First-principles data

PBE gives wurtzite GaAs (+3.6% axial strain in the [0001] direction) an energy relative to the unstrained cell of 11.45 meV/atom and a uniaxial stress, positive in tension of 4.200 GPa.

PET-OMat-S (machine-learned potential) predicts that B5N3As2 in Imm2 has a formation energy of -0.21 eV per atom.

PET-MAD-S 1.6 (machine-learned potential) predicts that Li2SbVO6 in R-3 (on the lattice of Li2SbNbO6) (remark: without LO-TO splitting) has a highest zone-center phonon frequency of 771 cm⁻¹.

LDA gives TaCoAl2 in Fmmm a density of states within about 0.4 eV of the Fermi level of 1.004 states/eV per atom and a largest spin moment on one atom of 0.575 μB.

MACE-MPA-0 (machine-learned potential) gives Co3S4 in Fd-3m a volume of 14.3 Å³ per atom. In the lab, Co3S4 (Fd-3m) shows a volume of 14.91 Å³/atom (diffraction).

PBE predicts that TiRh2CuAl8 in Cmmm (+1.5% axial strain in the [001] direction) has a lattice constant a of 5.440 Å, a lattice constant b of 8.879 Å, a lattice constant c of 8.948 Å, a density of 4.096 g/cm³, a mean distance to the nearest neighbour of 2.601 Å and a shortest distance from Rh to its first shell of neighbours of 2.599 Å.

PBE+D3 predicts that β-InSe in P63/mmc (remark: doubtful: the gap is so narrow that the bands may be inverted) has a mean electron effective mass of 0.06 electron masses. Measurements on InSe (phase not stated) find an electron mass of 0.143 m_e.

PBEsol gives YSc2N3 in P-3m1 (remark: doubtful: it includes the strain energy of another functional's geometry) a formation energy of -2.21 eV per atom.

LDA gives VO2 in Imma (FM spin arrangement) a largest spin moment on one atom of 0.921 μB.

PBE+D3 gives Ca2InGe in Fmmm a volume of 25.3 Å³ per atom.

MACE-MPA-0 (machine-learned potential) predicts that In2B5AlN8 in P3m1 (under biaxial strain of -2% in the (0001) plane) has a volume of 8.5 Å³ per atom.

RPBE predicts that SrMnO3 in I4/mcm has a net magnetic moment of 0.00 μB per atom.

PBEsol predicts that BaSr2Ti3O9 in Cmmm (under biaxial strain of -1% in the (001) plane) has an energy relative to the unstrained cell of 3.205 meV/atom and a mean in-plane stress, positive in tension of -3.993 GPa.

PBEsol gives SrCaTi2O6 in I-42m (-1.6% biaxial strain in the (001) plane) a volume of 11.2 Å³ per atom.

GFN1-xTB (tight binding) predicts that ordered W0.25Mo0.75S2 in Pmm2 (under biaxial strain of -0.75% in the (010) plane) (remark: doubtful: it relaxed to a cell whose proportions differ from the given one's by over 8%) has a volume of 17.4 Å³ per atom.

optB88-vdW predicts that SrAl2SnO6 in R32 has a calculated band gap of 0.49 eV.